According to r²SCAN, HfNBr (space group P4/nmm) has an average volume per atom of 19.9 A^3/atom. As measured, HfNBr (Pmmn) has a volume of 21.12 Å³/atom (diffraction). According to r2SCAN+rVV10, PbSnS2 (space group Pm) has an average volume per atom of 25.0 A^3/atom. At the CHGNet 0.3.0 (machine-learned potential) level, Mg2BN2Br (space group C2/c) (under 8 GPa) shows an average volume per atom of 13.6 A^3/atom. According to PET-OMat-S (machine-learned potential), AgPdSrBa (space group Amm2) (+2% biaxial strain parallel to (001)) has an average volume per atom of 32.8 A^3/atom. At the rev-vdW-DF2 level, Ti2VAlC2 (space group P63mc) shows an average volume per atom of 12.0 A^3/atom. At the r2SCAN+D3(BJ) level, MgTe (space group R-3m) (ε_[11-20] = -2%, uniaxial) shows an average volume per atom of 32.6 A^3/atom. Experimentally, unstrained MgTe (P63mc) has a volume of 32.42 Å³/atom (diffraction). According to DFT-LDA, Sc2AlN3 (space group P-3m1) has an average volume per atom of 10.0 A^3/atom. At the OFR2 level, CsPtH2 (space group Cmcm) shows an average volume per atom of 21.4 A^3/atom. At the BEEF-vdW level, NiV5 (space group P2/m) (+1.5% biaxial strain parallel to (001)) shows an average volume per atom of 13.2 A^3/atom. According to r²SCAN, V2HgO6 (space group C2/m) (remark: doubtful) has an average volume per atom of 13.3 A^3/atom. Experiment gives V2HgO6 (Pbca) a volume of 11.81 Å³/atom (diffraction). At the r2SCAN+D3(BJ)-ATM level, AlPO4 (space group P21) (-2.4% biaxial strain in the (001) plane) shows an average volume per atom of 14.2 A^3/atom. When unstrained AlPO4 (P3121) is measured, the volume is 12.86 Å³/atom (diffraction). At the optB88-vdW level, Zn4MgSSe4 (space group I-4m2) (ε_[001] = -2%, uniaxial) shows an average volume per atom of 23.2 A^3/atom. According to GGA-PBEsol, SnGaAlMgAs4 (space group I-4) (under 4 GPa) has an average volume per atom of 23.6 A^3/atom. According to SevenNet-0 (machine-learned potential), ZrC (space group P6/mmm) has an average volume per atom of 13.2 A^3/atom. Experimentally, ZrC (Fm-3m) has a volume of 12.98 Å³/atom (298 K, diffraction). According to SG4, Ga2AlNAs2 (space group P3m1) has an average volume per atom of 18.7 A^3/atom. According to HSE, AuPd2Hf (space group Fmmm) has an average volume per atom of 16.5 A^3/atom.